At the LDA level, SrCaO₂ (P4/mmm) shows an average volume per atom of 15 A^3/atom.

According to PBE, a sheet of Hf₂TiSnS₈ has an electron affinity of 5.6 eV.

At the GLLB-SC level, Ga5AlP6 (P3m1) (-0.5% uniaxial strain along [1-100]) shows a calculated bandgap of 2.3 eV.

According to HSE06@PBE, a sheet of GeSe (both in-plane lattice constants changed by +3%) has an electron affinity of 3.4 eV.

At the PBEsol level, NaFeO₂ (C2/m) (-1% biaxial strain parallel to (001)) shows a strain perpendicular to the (001) plane of 0.554 %.

According to PBE+D3(BJ), orthorhombic MgGeN₂ (Pna2₁) (-1% biaxial strain parallel to (001)) has an energy difference ΔE with respect to the unstrained lattice of 2.454 meV/atom and an average in-plane normal stress (+ tensile, − compressive) of -3.307 GPa.

As measured, BP (F-43m) has a smallest direct gap of 4.25 eV (film, photo- and electroreflectance). According to LDA (VWN), BP (P-6m2) has a calculated direct band gap of 0.709 eV.

According to rVV10, ScGe₂SbTe₅ (P3m1) has a lowest zone-center optical phonon frequency (negative if imaginary) of 11.29 cm⁻¹.

Experimentally, unstrained CuGaSe2 (I-42d) has a volume of 21.76 Å³/atom (293 K, diffraction). At the LDA level, chalcopyrite CuGaSe₂ (+0.8% biaxial strain parallel to (001)) shows an average volume per atom of 21 A^3/atom.

According to PET-OMat-S (machine-learned potential), YV₃O₆ (R3) (remark: without LO-TO splitting) has a highest Γ-point phonon frequency of 622 cm⁻¹.

When Ge (Fd-3m) is measured, the volume is 22.64 Å³/atom (298 K, diffraction). At the Tersoff (force field) level, R8 Ge (R3̄) (remark: doubtful: it relaxed to a cell whose proportions differ from the given one's by over 8%) shows an average volume per atom of 21 A^3/atom.

According to PBEsol, a sheet of Ga₂TeSe (+2% in-plane uniaxial strain perpendicular to the shortest lattice vector, other dimensions fixed) has a lowest zone-center optical phonon frequency (negative if imaginary) of 47.47 cm⁻¹.

According to r²SCAN, ZrTaSi₂ (P4/mmm) has a density of 7.520 g/cm³, an avg. NN distance rNN of 2.617 angstrom, a lattice constant a of 3.722 angstrom, a lattice parameter c of 5.235 angstrom and an average of the 6 shortest interatomic distances from the Si site of 2.627 angstrom.

According to MACE-MPA-0 (machine-learned potential), CoNiCuAl₃ (P3m1) has a C44 of 57.40 GPa, a νH of 0.326, a longitudinal wave speed cL in a polycrystal of 6.473 km s⁻¹, a polycrystalline transverse sound velocity of 3.289 km s⁻¹ and an elastic Debye temperature θD of 477.4 K.

At the PBE level, Co₉Ni₃Zn₂P₇ (P6̄) shows a largest single-site spin moment (m_max) of 0.000 Bohr magnetons.

In experiments on unstrained YCo5 (P6/mmm), the volume is 14.02 Å³/atom (diffraction). At the PBE level, CaCu5-type YCo₅ (-1% biaxial strain parallel to (101̄0)) shows an average volume per atom of 14 A^3/atom.

According to rSCAN, Fe₃AsO₇ (R3m) (ferromagnetic order) (remark: doubtful: it includes the strain energy of another functional's geometry) has a ΔEf of -1.4 eV/atom.

According to LDA, CdMnZnSe3 (Imm2) (remark: not the ground state) has a largest single-site spin moment (m_max) of 4.535 Bohr magnetons.

At the optB88-vdW level, rock salt ZrN (P = 10 GPa) shows a density of states N(E) averaged over approximately EF ± 0.2 eV of 0.326 states/eV per atom and an avg. Fermi velocity vF of 10.38 10⁵ m/s.

At the rigid-ion Morse (force field) level, Ba₃ZrSn₂O₉ (Cmmm) (-0.75% biaxial strain parallel to (001)) shows an average volume per atom of 14 A^3/atom.

As measured, unstrained BiFeO3 (perovskite, R3c) has an ordered moment of 3.7 μB (for Fe, neutron diffraction). At the MS2 level, rhombohedral BiFeO3 (R3c) (+3% biaxial strain in the (0001) plane) shows a largest single-site spin moment (m_max) of 2.065 Bohr magnetons.

At the PET-MAD-S 1.6 (machine-learned potential) level, Ti2MoCN2 (Imm2) shows a K0 of 266 GPa.

According to PBE, CdMg₃O₄ (P3m1) (sheared by +5.4% between the [0001] and [112̄0] axes) has a me* of 0.33 m_0.

According to PBE+D3, SnGeSi₂Se₈ (Pmmm) has a ΔEf of 0.0 eV/atom.